Crystal & Symmetry & Case & Method & Remark & Result & experimental value \\
\hline
trigonal Cu2HfP2 & No. 164 & - & r2SCAN & - & lattice constant a 3.782 Å; c 6.134 Å; D_calc 8.033 g/cm3; ⟨d_NN⟩ 2.371 Å; shortest bond length from P to its first coordination sphere 2.299 Å; maximum distance from P to its first-shell neighbors 2.659 Å & a = 3.799, c = 6.16 Å (powder) \\
Li2CrBr4 & C2/m & +1.6% biaxial strain in the (010) plane & HSE06 & - & lattice constant a 8.076 Å; length of lattice vector b 10.61 Å; c 4.033 Å; D_calc 3.712 g/cm3; ⟨d_NN⟩ 2.587 Å; shortest bond length from Li to its first coordination sphere 2.661 Å & - \\
V3S5Se & P3m1 & - & rev-vdW-DF2 & - & magnetization M 0.23 Bohr magnetons per atom & - \\
CaAuAs & P-6m2 & - & HSE06 & - & calculated VBM–CBM gap 0.00 eV & - \\
tetragonal Cd4SSe2Te & No. 115 & uniaxially strained by -1% along [001] & r2SCAN & - & mean atomic volume 29.4 A^3/atom & - \\
ScPd5Ge2 & Immm & - & PET-OMat-S (machine-learned potential) & - & lowest zone-center optical phonon frequency (negative if imaginary) 61.85 cm-1 & - \\
tetragonal HfSiC2 & No. 115 & - & RPA@r²SCAN & - & formation energy per atom -0.04 eV per atom & - \\
orthorhombic CaZrO3 & Pnma & - & GW (G0W0 from HSE06) & - & calculated min. direct gap 6.349 eV & - \\
Mn2C & Pnnm & spins parallel & LDA & doubtful & mean atomic volume 8.8 A^3/atom & - \\
tetragonal Ru2CoAl4 & No. 123 & - & r²SCAN-L & - & N(E) within ~0.2 eV of E_F 0.277 states/eV per atom & - \\
tetragonal Ti2NbCu12 & No. 87 & under 5 GPa & r2SCAN & - & mean atomic volume 12.1 A^3/atom & - \\
tetragonal In7NP6 & No. 119 & - & HLE17 & - & direction-averaged hole mass m_h (harmonic mean) 0.152 m_0 & - \\